With Boltzmann equation in r²SCAN+rVV10, we obtain for PdPt2S6 [P-3m1] (temperature: 300) a mean lattice thermal conductivity at 300 K by the Boltzmann equation in r2SCAN of 86.82 W/(m K).
Calculations on ZnBeGeO4 [Pnma] (temperature: 300) with Boltzmann equation in r²SCAN yield a mean lattice thermal conductivity at 300 K by the Boltzmann equation in r2SCAN of 7.27 W/(m K), a mean width of the phonons, as a share of their frequency, in r2SCAN at 300 K of 1.8 % and a share of the lattice thermal conductivity that is tunnelling between modes at 300 K by the Boltzmann equation in r2SCAN of 6 %.
Calculations on RaBe2N2 [I4/mcm] (temperature: 300) with Boltzmann equation in r²SCAN yield a mean lattice thermal conductivity at 300 K by the Boltzmann equation in r2SCAN of 10.44 W/(m K).
Calculations on RbNa2CuO2 [Pnnm] (temperature: 300) with Boltzmann equation in r²SCAN yield a mean lattice thermal conductivity at 300 K by the Boltzmann equation in r2SCAN of 1.63 W/(m K).
Calculations on orthorhombic CaCl2 [Pnnm] with Boltzmann equation in r²SCAN+rVV10 yield a mean lattice thermal conductivity at 300 K by the Boltzmann equation in r2SCAN of 2.54 W/(m K). In the lab, CaCl2 (Pnnm) shows a thermal conductivity of 0.04 W/(cm K).
With Boltzmann equation in r²SCAN, we obtain for Cs2Na4WO6 [P-3m1] (temperature: 300) a mean lattice thermal conductivity at 300 K by the Boltzmann equation in r2SCAN of 2.10 W/(m K), a lattice thermal conductivity in its worst direction at 300 K by the Boltzmann equation in r2SCAN of 1.78 W/(m K) and a ratio of the best direction's lattice thermal conductivity to the worst's at 300 K by the Boltzmann equation in r2SCAN of 1.27.
Calculations on LaBiS3 [P2_1/m] (temperature: 300) with Boltzmann equation in r²SCAN yield a mean lattice thermal conductivity at 300 K by the Boltzmann equation in r2SCAN of 1.53 W/(m K), a lattice thermal conductivity in its worst direction at 300 K by the Boltzmann equation in r2SCAN of 1.11 W/(m K) and a ratio of the best direction's lattice thermal conductivity to the worst's at 300 K by the Boltzmann equation in r2SCAN of 2.08.
Calculations on Ca3Mg2Cu2As4 [P-3m1] (temperature: 300) with Boltzmann equation in r²SCAN+rVV10 yield a mean lattice thermal conductivity at 300 K by the Boltzmann equation in r2SCAN of 4.35 W/(m K).
With Boltzmann equation in r²SCAN+rVV10, we obtain for CsHoS2 [P6_3/mmc] (temperature: 300) a mean lattice thermal conductivity at 300 K by the Boltzmann equation in r2SCAN of 4.23 W/(m K), a lattice thermal conductivity in its worst direction at 300 K by the Boltzmann equation in r2SCAN of 2.80 W/(m K), a ratio of the best direction's lattice thermal conductivity to the worst's at 300 K by the Boltzmann equation in r2SCAN of 1.76, a mean width of the phonons, as a share of their frequency, in r2SCAN with dispersion forces at 300 K of 1.6 % and a share of the lattice thermal conductivity that is tunnelling between modes in r2SCAN with dispersion forces at 300 K of 2 %.
Calculations on inverse perovskite Ba3SiO (temperature: 300) with Boltzmann equation in r²SCAN+rVV10 yield a mean lattice thermal conductivity at 300 K by the Boltzmann equation in r2SCAN of 1.47 W/(m K), a lattice thermal conductivity in its worst direction at 300 K by the Boltzmann equation in r2SCAN of 1.42 W/(m K) and a ratio of the best direction's lattice thermal conductivity to the worst's at 300 K by the Boltzmann equation in r2SCAN of 1.07. In experiments on it, the thermal conductivity is 1 W/(m K) (polycrystal, 87% dense, 300 K, less the electrons' part, laser flash).
With Boltzmann equation in r²SCAN+rVV10, we obtain for HoPS4 [I4_1/acd] (temperature: 300) a mean lattice thermal conductivity at 300 K by the Boltzmann equation in r2SCAN of 1.61 W/(m K), a lattice thermal conductivity in its worst direction at 300 K by the Boltzmann equation in r2SCAN of 1.53 W/(m K), a ratio of the best direction's lattice thermal conductivity to the worst's at 300 K by the Boltzmann equation in r2SCAN of 1.15, a mean width of the phonons, as a share of their frequency, in r2SCAN with dispersion forces at 300 K of 3.1 % and a share of the lattice thermal conductivity that is tunnelling between modes in r2SCAN with dispersion forces at 300 K of 18 %.
With Boltzmann equation in r²SCAN, we obtain for AlNbO3 [P-6m2] (temperature: 300, grain: 20) a mean lattice thermal conductivity at 300 K by the Boltzmann equation in r2SCAN of 45.12 W/(m K) and a lattice thermal conductivity in r2SCAN at 300 K in grains of 20 nm of 12.4 W/(m K).
Calculations on BaAg2Hg2O4 [P4/nbm] with Boltzmann equation in r²SCAN yield a mean lattice thermal conductivity at 300 K by the Boltzmann equation in r2SCAN of 1.41 W/(m K).
With Boltzmann equation in r²SCAN, we obtain for Li2Tm3PS4 [R3m] (temperature: 300) a mean lattice thermal conductivity at 300 K by the Boltzmann equation in r2SCAN of 6.20 W/(m K), a mean width of the phonons, as a share of their frequency, in r2SCAN at 300 K of 2.2 % and a share of the lattice thermal conductivity that is tunnelling between modes at 300 K by the Boltzmann equation in r2SCAN of 2 %.
With Boltzmann equation in r²SCAN, we obtain for 2H-LiTaS2 (temperature: 300) a mean lattice thermal conductivity at 300 K by the Boltzmann equation in r2SCAN of 13.06 W/(m K).
Calculations on SiTe [Cmc21] with Boltzmann equation in r²SCAN+rVV10 yield a mean lattice thermal conductivity at 300 K by the Boltzmann equation in r2SCAN of 9.56 W/(m K), a lattice thermal conductivity in its worst direction at 300 K by the Boltzmann equation in r2SCAN of 1.58 W/(m K), a share of the lattice thermal conductivity that is tunnelling between modes at 300 K by the Boltzmann equation in r2SCAN of 0.0 %, a mean width of the phonons, as a share of their frequency, in r2SCAN with dispersion forces at 300 K of 0.8 % and a ratio of the lattice thermal conductivity in r2SCAN with dispersion forces at 300 K in the best direction to that in the worst of 8.8.